Simulation summary

| compound | symmetry | system | theory | remark | result | expt. |
|---|---|---|---|---|---|---|
| ordered Ga$_{0.6}$Al$_{0.4}$P$_{0.4}$Sb$_{0.6}$ | R3m, rhombohedral | +1% (0001) biaxial strain, out-of-plane dimension fixed | HSE06 hybrid DFT | - | lowest q = 0 optical phonon frequency ν$_{opt}$ (minus sign if imaginary) 39.09 cm⁻¹ | - |
| vacancy-ordered double perovskite Cl$_6$Cs$_2$Te | - | - | DFT (PBEsol) | without LO-TO splitting | highest Γ-point phonon frequency 278 cm⁻¹ | highest zone-centre phonon = 289 cm⁻¹ (single crystal, Raman) |
| AlO$_6$RuSr$_2$ | Fm$\bar{3}$m, cubic | +1.5% isotropic strain within the (001) plane | DFT-LDA | not the ground state | magnetization M 0.18 μB/atom | - |
| CGeSi$_2$ | P6$_3$mc, hexagonal | - | N12 | - | lowest q = 0 optical phonon frequency ν$_{opt}$ (minus sign if imaginary) 65.40 cm⁻¹ | - |
| Ag$_2$BeGeSeTe$_3$ | P1, triclinic | -1.5% isotropic strain within the (001) plane | r2SCAN meta-GGA | - | volume per atom 27.0 Å³ per atom | - |
| ordered In$_{0.2}$Al$_{0.8}$Sb | I$\bar{4}$, tetragonal | - | r²SCAN0 | - | theoretical E$_g$^dir 2.630 eV | - |
| Al$_2$N$_5$Sc$_2$Y | R3m, rhombohedral | - | r2SCAN meta-GGA | without LO-TO splitting | highest Γ-point phonon frequency 720 cm⁻¹ | - |
| Cr$_2$Fe$_6$MoSi$_3$ | Immm, orthorhombic | - | r2SCAN meta-GGA | - | magnetization M 0.50 μB/atom | - |
| ordered MgS$_{0.2}$Te$_{0.8}$ | R3m, rhombohedral | - | PBEsol+U | - | effective mass of electrons 0.22 mₑ | - |
| MnCo2Sn3 | Cmmm | +2% biaxial strain in the (100) plane, other dimensions held | DFT-LDA | - | magnetization M 0.55 μB/atom | - |
| PdS$_4$Si | C2/m, monoclinic | - | RPA@r²SCAN | - | formation enthalpy -0.57 eV atom⁻¹ | - |
| Ag$_5$Pt | Pmmm, orthorhombic | - | AM05 | - | electronic density of states near the Fermi level (within about 0.2 eV) 0.301 states/eV per atom | - |
| delafossite CuO$_2$Y | R$\bar{3}$m, rhombohedral | -1% isotropic strain within the (11$\bar{2}$0) plane | r2SCAN meta-GGA | - | static k value 10.2 | - |
| chalcopyrite CuGaTe2 | I-42d | +1.5% uniaxial strain along [001] | HSE06 hybrid DFT | - | theoretical E$_g$^dir 1.300 eV; energy difference ΔE with respect to the unstrained lattice 0.942 meV atom⁻¹; uniaxial stress σ (positive in tension) 0.733 GPa | unstrained CuGaTe2 (chalcopyrite, I-42d): band gap = 1.24 eV |
| Ag$_3$FO$_4$Se | P$\bar{4}$3m, cubic | - | SevenNet-0 (machine-learned potential) | - | volume per atom 15.8 Å³ per atom | - |
| hcp Fe | P6$_3$/mmc, hexagonal | +1.5% (11$\bar{2}$0) biaxial strain, out-of-plane dimension fixed | r2SCAN meta-GGA | without LO-TO splitting | highest Γ-point phonon frequency 306 cm⁻¹ | - |
| O$_6$PbSnSr$_2$ | P2$_1$/c, monoclinic | pressure: 12 GPa | HSE06 hybrid DFT | - | theoretical E$_g$^dir 2.953 eV | - |
| AlBrS | Pmn2$_1$, orthorhombic | lattice fixed to that of GaSBr | HSE06+D3 | - | theoretical energy gap 3.82 eV | - |
| Ag$_7$O$_6$Ta | R3, rhombohedral | - | DD-RSH-CAM | - | theoretical energy gap 2.01 eV | - |
| Cu5InGe | P4/mmm | - | DFT (PBEsol) | - | bulk modulus K 126 GPa | - |
| Al$_2$CaSe$_4$ | I$\bar{4}$, tetragonal | - | SOGGA | doubtful: it relaxed to a cell whose proportions differ from the given one's by over 8% | C$_{33}$ 31.66 GPa; C$_{44}$ 16.77 GPa; Voigt-Reuss-Hill Poisson ratio ν$_{VRH}$ 0.268; longitudinal acoustic velocity (polycrystalline average) 3.713 km s⁻¹; polycrystalline transverse sound velocity 2.090 km s⁻¹; θ$_D$^el 237.7 K | - |
| Cu$_2$Ga$_6$LaY | Amm2, orthorhombic | - | DFT (PBEsol) | - | formation enthalpy -0.55 eV atom⁻¹ | - |
| wurtzite SZn | P6$_3$mc, hexagonal | - | PBEsol on HSE06 bands with spin–orbit coupling | - | isotropically averaged electron mobility μ$_e$ at 300 K 432.3 cm² V⁻¹ s⁻¹; ab-plane electron mobility μ$_e$ at T = 300 K 420.8 cm² V⁻¹ s⁻¹; electron mobility μ$_e$ in the c direction at 300 K 455.4 cm² V⁻¹ s⁻¹; mean μ$_e$ in the strained plane at 300 K 438.1 cm² V⁻¹ s⁻¹; electron mobility μ$_⊥$ (perpendicular to the strained plane, T = 300 K) 420.8 cm² V⁻¹ s⁻¹; p-type carrier mobility at 300 K (orientational average) 37.38 cm² V⁻¹ s⁻¹ | SZn (phase not stated): electron mobility = 165 cm²/(V s) (300 K, undoped), hole mobility = 10 cm²/(V s) (300 K, high-purity); SZn (wurtzite, P63mc): electron mobility = 165 cm²/(V s) (along c, drift mobility); SZn (α, wurtzite, P63mc): electron mobility = 165 cm²/(V s) (in the basal plane) |
| Se$_4$SnZr | P2/m, monoclinic | - | LDA (VWN) | - | electronic density of states near the Fermi level (within about 0.2 eV) 0.282 states/eV per atom | - |
| AsBa$_2$OS$_5$Sc | I4mm, tetragonal | - | SCAN | - | electronic density of states near the Fermi level (within about 0.4 eV) 0.444 states/eV per atom | - |
| half-Heusler YPdSb | F-43m | -3.6% biaxial strain in the (001) plane, other dimensions held | MS1 | - | theoretical E$_g$^dir 1.249 eV | - |
| Ca$_2$Mg$_6$Sb$_6$Sr | P$\bar{3}$1m, trigonal | - | BLYP | - | volume per atom 30.7 Å³ per atom | - |
| InKSTe | Cc, monoclinic | lattice fixed to that of AgInSTe | r2SCAN meta-GGA | - | lowest q = 0 optical phonon frequency ν$_{opt}$ (minus sign if imaginary) 50.03 cm⁻¹ | - |
| ordered HfPtZn$_{0.5}$Hg$_{0.5}$ | C2/m, monoclinic | +1.6% isotropic strain within the (001) plane | r2SCAN meta-GGA | without LO-TO splitting | highest Γ-point phonon frequency 205 cm⁻¹ | - |
| Ag$_2$ScZn$_3$ | P6/mmm, hexagonal | lattice fixed to that of ScPd$_2$Zn$_3$ | WC | - | electronic density of states near the Fermi level (within about 0.2 eV) 0.446 states/eV per atom | - |
| ordered Hg$_{0.4}$Zn$_{0.6}$S$_{0.4}$Te$_{0.6}$ | Imm2, orthorhombic | - | r2SCAN meta-GGA | without LO-TO splitting | highest Γ-point phonon frequency 270 cm⁻¹ | - |
| Pt5SnP | P4/mmm | - | DFT (PBEsol) | - | electronic density of states near the Fermi level (within about 0.2 eV) 0.359 states/eV per atom | - |